Crystal; Symmetry; Case; measured; Functional; Remark; Bulk modulus [GPa]
W₅MoN₆; Imm2, No. 44; -; -; PET-OMAD-S (machine-learned potential); -; 354
Ti4C3N; Pm-3m; -; -; MACE-MPA-0 (machine-learned potential); -; 289
α-elemental tin; -; -; bulk modulus 43 GPa (diamond cubic (alpha)); DFT (LDA); -; 45
MnCoTi₂O₆; R3, No. 146; -; -; PET-OMat-S (machine-learned potential); not the ground state; 160
Ga₃P₂As; Imm2, No. 44; lattice parameters set to In₃P₂As values; -; DFT-r2SCAN; -; 21
marcasite-type iron diphosphide; -; -; -; PET-MAD-S 1.6+D3(BJ) (machine-learned potential); -; 175
Al2TaSbO8; Cm; -; -; DFT-PBEsol; -; 181
SrCaRu2O6; P4/mmm; -; -; DFT-PBEsol; -; 187